Simulation summary

[HISS] D019 MoCo3 (#194) (remark: doubtful): average volume per atom = 13.5 Å³/atom; vs expt.: volume 11.69 Å³/atom (diffraction)
[r²SCAN] Ti3Pt2CoAl3 (P-62m): average volume per atom = 15.0 Å³/atom
[SOGGA] Y2NiAg (#38): average volume per atom = 21.4 Å³/atom
[PBEsol] AuSnSb (#156): average volume per atom = 24.4 Å³/atom
[PBEsol] Ti2Cr (#63), under uniaxial strain of +2.4% in the [010] direction: average volume per atom = 14.7 Å³/atom
[HSE06] InAl2NAs2 (#44), -2.25% (100) biaxial strain: average volume per atom = 19.1 Å³/atom
[r²SCAN] MgSnP2 (#122): average volume per atom = 25.0 Å³/atom
[PBEsol] Cu2HgTiSSe3 (#8): average volume per atom = 21.9 Å³/atom
[MS-PBEl] MoRuRhSi (#139): average volume per atom = 13.4 Å³/atom
[HSE06] InGa2BSb4 (#160): average volume per atom = 27.6 Å³/atom
[PET-OMAD-S (machine-learned potential)] rutile GeO2 (P42/mnm), -1% biaxial strain in the (110) plane: average volume per atom = 9.3 Å³/atom; vs expt.: unstrained GeO2 (P42/mnm): volume 9.20 Å³/atom (diffraction)
[PBEsol] ordered AlP0.25As0.5Sb0.25 (#160): average volume per atom = 23.8 Å³/atom
[N12] Ba3Pd3Zn3CdSi2 (Cm): average volume per atom = 23.8 Å³/atom
[HSE06] Li2RaGeSe4 (#121): average volume per atom = 26.8 Å³/atom
[PET-OMat-S (machine-learned potential)] NaCdIrH6 (#216), at a pressure of 7.5 GPa: average volume per atom = 8.6 Å³/atom
[PBEsol] CoGe2 (#64), +1.5% (001) biaxial strain: average volume per atom = 14.3 Å³/atom
[GFN1-xTB (tight binding)] C (#166): average volume per atom = 8.6 Å³/atom; vs expt.: C (Fd-3m): volume 5.67 Å³/atom (313 K, diffraction)
[optB88-vdW] ordered AuPSe0.5S1.5 (#8): average volume per atom = 23.2 Å³/atom
[HSE06] Ag2CuSbSe4 (I-4): average volume per atom = 26.1 Å³/atom
[r²SCAN] SrRhGe3 (#107): average volume per atom = 20.1 Å³/atom
[HSE06] LuHf3Pd4 (#8): average volume per atom = 19.1 Å³/atom
[HSE06] Sr2CuO3 (Immm): average volume per atom = 14.5 Å³/atom; vs expt.: volume 14.54 Å³/atom (diffraction)
[HISS] Y2IrSi (#38), under uniaxial strain of +1% in the [001] direction: average volume per atom = 22.1 Å³/atom
[PBEsol] Mg4HfGeO8 (F-43m): average volume per atom = 10.8 Å³/atom